Simulation summary

| crystal | space group | system | theory | result | observed |
|---|---|---|---|---|---|
| ordered GaSe<sub>0.5</sub>S<sub>0.5</sub> | P-3m1, #164 | 2D slab, 4-layer slab | PBE+D3(BJ) | ionization potential (IP) 5.58 eV | - |
| Mg3ZnSn2O8 | R-3m | - | rigid-ion Morse (force field) | polycrystalline shear wave velocity 3.078 km s⁻¹; Θ<sub>D</sub> (elastic) 456.5 K | - |
| Co<sub>2</sub>NiSi<sub>6</sub>(100) surface | I4/mmm, #139 | film thickness 3.8 Å | DFT-PBE | electronic DOS in a window of about ±0.2 eV centered on the Fermi energy 0.470 states/eV per atom | - |
| MoSeTe | - | neutral tellurium antisite on the selenium site in a sheet, calculated in a cell of 36 atoms | HSE06@PBE | calculated largest energy gap near the Fermi level 1.772 eV; calculated gap between the highest occupied and lowest unoccupied levels 1.772 eV | - |
| Pd5PtGe3 | Amm2 | - | MACE-MPA-0 (machine-learned potential) | mean atomic volume 15.6 Å^3/atom | - |
| monoclinic germanium arsenide | - | 2D slab, 1 monolayer | r2SCAN+D3(BJ) | calculated min. direct gap 1.896 eV | bulk GeAs (monoclinic layered, C2/m): band gap 0.8 eV (single crystal, 77 K, scanning tunnelling spectroscopy) |
| zinc tin antimonide (ZnSnSb<sub>2</sub>) | I-42d, #122 | (110) surface, film thickness 4.4 Å | DFT-PBEsol | ionization potential (IP) 4.81 eV | - |
| Ga<sub>12</sub>TeS<sub>5</sub>Se<sub>6</sub> | P31m, #157 | - | PET-OMAD-S+D3(BJ) (machine-learned potential) | mean atomic volume 22.2 Å^3/atom | - |
| Tl2O | R-3m | sheet, 2 layers | DFT (r2SCAN) | calculated E<sub>gap</sub> 1.07 eV | - |
| Mg6Sb3As | R-3m | - | DFT-PBEsol | formation energy from the elements -0.29 eV per atom | - |
| zirconium monosulfide (ZrS) | P6<sub>3</sub>/mmc, #194 | (10-10) surface, film thickness 8.7 Å | DFT (r2SCAN) | electronic DOS in a window of about ±0.2 eV centered on the Fermi energy 0.773 states/eV per atom | - |
| BiSbTe<sub>3</sub> | P2<sub>1</sub>/m, #11 | 2D slab, 1 monolayer | HSE06@PBE | E<sub>vac</sub> − E<sub>CBM</sub> 4.03 eV | - |